PBE run on ilmenite MgTiO₃ (remark: without LO-TO splitting) finished: top optical phonon = 689 cm⁻¹ [measured: highest zone-centre phonon = 714 cm⁻¹ (powder, 293 K, Raman spectroscopy)]
PBE run on CoPtGeSi (Pm) finished: energy of formation = -0.47 eV per atom
LDA run on SnZrS₂ (R3̄m), at 0.5 GPa finished: density of states within about 0.2 eV of the Fermi level = 0.546 states/eV per atom, mean Fermi velocity = 5.656 10⁵ m/s
PBEsol run on GaAl3N4 (P3m1) finished: calculated smallest direct gap = 3.299 eV [measured: Al0.75Ga0.25N (alloy, wurtzite, P63mc): band gap = 5.25 eV (film, 300 K, deep-UV photoluminescence)]
PBEsol run on alpha-AlAsO₄ finished: volume = 13.9 Å³ per atom [measured: volume = 13.63 Å³/atom (293 K, diffraction)]
PET-OMat-S (machine-learned potential) run on CaZn2 (Imma) finished: energy of formation = -0.30 eV per atom [measured: formation enthalpy = -22.5 kcal/mol (298 K)]
rev-vdW-DF2 run on Ge₂TiSbTe₅ (P3m1), -1% [112̄0] uniaxial strain (remark: doubtful) finished: density of states within about 0.2 eV of the Fermi level = 0.390 states/eV per atom, spin polarisation near the Fermi level = 73.43 %
LDA run on Hf₂Sn₂PtTe₁₀ (P3m1) finished: volume = 28.2 Å³ per atom
Tersoff (force field) run on GeSi7 (Pmm2), +1.5% shear strain between [100] and [010] finished: energy relative to the unstrained cell = 0.509 meV/atom, shear stress = 0.534 GPa
SevenNet-0 (machine-learned potential) run on GeSiN₂O (P2₁) finished: volume = 13.2 Å³ per atom
PBE+D3(BJ) run on ordered AlP₀.₅As₀.₅ (R3m) finished: hole mass (harmonic mean over directions) = 0.275 m_e
PBE+U run on CoZrNb2O8 (P2) finished: energy of formation = -2.97 eV per atom